C5H11IN2OS (space group P-1) by r²SCAN+rVV10 → V/N 10.9 A^3/atom
KCeI4 (space group C2/m) by r²SCAN+rVV10 → V/N 46.1 A^3/atom
Pa (protactinium metal) (space group I4/mmm) by r²SCAN → V/N 24.5 A^3/atom [experimental value: volume 24.94 Å³/atom (diffraction)]
CaZrBi (space group I4/mmm) by r²SCAN+rVV10 → V/N 27.7 A^3/atom
Cs2SrCaF6 (space group P4/mmm) by r²SCAN → V/N 20.1 A^3/atom
Au2PdIn (space group F-43m) by r²SCAN → V/N 17.5 A^3/atom
ScTeCl (space group Pmmn) by r²SCAN+rVV10 → V/N 28.6 A^3/atom
Li3Y3MnS8 (space group R-3m) by r²SCAN → V/N 20.7 A^3/atom